Computed values

1. MnAlSn intermetallic [P4/nmm], collinear uudd ordering: GAM (remark: doubtful) energy relative to the parallel start 75.52 meV per Mn atom
2. InB6As7 [R3]: HSE formation energy 0.00 eV/atom
3. BaSrAl2F10 (barium strontium aluminum fluoride) [C2], constrained to the BaSrGa2F10 lattice: HSE mean distance to the nearest neighbour 1.925 Å, mean distance from the Al site to its 6 nearest neighbours 1.865 Å
4. RuCu3Al3 [R3m]: MACE-MPA-0 (machine-learned potential) formation energy -0.06 eV/atom
5. tantalum arsenide (TaAs) [I41md], uniaxial ε_[100] = +2%, ε⊥ = 0: GGA-PBEsol energy relative to the unstrained cell 6.116 meV/atom, uniaxial stress, positive in tension 5.604 GPa
6. Mo2AlC MAX phase [P63/mmc]: GGA-PBEsol formation energy -0.22 eV/atom
7. CaCu4In intermetallic [F-43m], under biaxial strain of +1% in the (110) plane: r²SCAN volume 15.7 Å³/atom
8. Zr6TiV3Ag2 [I4mm]: MACE-MPA-0 (machine-learned potential) formation energy 0.06 eV/atom
9. vanadium monoselenide (VSe) [Cmcm]: WC largest spin moment on one atom 2.164 μB
10. TiV3C3 [R3m], +3% biaxial strain in the (0001) plane, other dimensions held: r2SCAN+rVV10 density of states within about 0.2 eV of the Fermi level 0.689 states/eV per atom
11. KAu2P [I-42d], +0.75% biaxial strain in the (001) plane: MACE-MPA-0 (machine-learned potential) (remark: doubtful) energy relative to the unstrained cell 0.146 meV/atom, mean in-plane stress, positive in tension 0.097 GPa
12. ferruccite (sodium tetrafluoroborate) [Cmcm]: GGA-PBEsol volume 12.0 Å³/atom; vs observed: volume 12.11 Å³/atom (diffraction)
13. LaRhAuGa2 intermetallic [P4/nmm]: optPBE-vdW volume 20.6 Å³/atom
14. NbNi2Cu3Al2 intermetallic [P3m1]: HSE density of states within about 0.2 eV of the Fermi level 0.355 states/eV per atom
15. AlZr5C6 [C2/m]: r²SCAN density of states within about 0.4 eV of the Fermi level 0.326 states/eV per atom
16. PtCuF4 (platinum copper fluoride) [Immm], ε_[100] = -1.5%, uniaxial: GGA-PBEsol volume 12.9 Å³/atom
17. V4W5 [C2/m]: r²SCAN lattice constant a 9.322 Å, lattice constant b 4.343 Å, lattice constant c 8.021 Å, density 14.09 g/cm³, mean distance to the nearest neighbour 2.659 Å, β of the conventional cell 125.4 °
18. Lu4ScGa5 intermetallic [P4/mmm]: PET-OMat-S (machine-learned potential) bulk modulus 65 GPa
19. Be2Ge2PSbAs2 [Pm], P1 ordered phase, 50% dissimilar pairs: N12-SX (remark: doubtful: it includes the strain energy of another functional's geometry) energy relative to the C2 order 65.35 meV/atom
20. YFeCd5 [P4/mmm], -0.8% biaxial strain in the (110) plane: r²SCAN (remark: not the ground state) density of states within about 0.4 eV of the Fermi level 0.603 states/eV per atom, largest spin moment on one atom 2.850 μB
21. MgInSnBi intermetallic [P4mm]: GGA-PBEsol lowest optical phonon at the zone centre (negative if imaginary) 18.52 cm⁻¹
22. Fe5Sn2Si (iron tin silicide) [Cmmm], ε_[010] = +3%, uniaxial: GGA-PBEsol (remark: not the ground state) longest distance from Sn to its first shell of neighbours 3.142 Å, mean transverse strain -1.163 %
23. SrBi2S4 [R3m]: rev-vdW-DF2 formation energy -0.81 eV/atom
24. CdMoN2 (cadmium molybdenum nitride) [P63mc], uniaxial ε_[0001] = -1.5%, ε⊥ = 0: v2-sregTM density of states within about 0.2 eV of the Fermi level 0.135 states/eV per atom
25. Al2SSe2 [I41md], -3.6% uniaxial strain along [110]: GGA-PBEsol volume 26.7 Å³/atom
26. CsFe2P2 (cesium iron phosphide) [I4/mmm]: r²SCAN bulk modulus 60 GPa
27. Bi3O4Br [P4/mmm]: r²SCAN hole mass (harmonic mean over directions) 3.061 m_e, shear modulus (Hill average) 35.00 GPa, Young's modulus (Hill average) 89.86 GPa, elastic constant C11 151.0 GPa, elastic constant C12 83.96 GPa
28. WCrNi6 intermetallic [Pmm2], ε_[010] = -2%, uniaxial: vdW-DF2 net magnetic moment 0.00 μB/atom
29. Hf5Zn4Al intermetallic [P4/mmm]: GGA-PBEsol density of states within about 0.2 eV of the Fermi level 0.461 states/eV per atom
30. SiNH6F [R3m], at 2 GPa: HSE06+D3 onset of strong absorption (10 per μm) 8.101 eV, reflectance at 589 nm 4.372 %, refractive index at 589 nm 1.529, extinction coefficient at 589 nm 0.000, refractive index at 193 nm 1.713, extinction coefficient at 193 nm 0.000
31. V5Co6Si (vanadium cobalt silicide) [Cmmm]: PBEsol+DMFT largest lasting moment of a d shell in the paramagnet 0.716 μB, largest instantaneous moment of a d shell 1.983 μB, mass enhancement of the quasiparticles 2.027
32. boron phosphide (BP) [P42/mnm]: GGA-PBEsol (remark: doubtful: the gap is so narrow that the bands may be inverted) hole mass (harmonic mean over directions) 0.382 m_e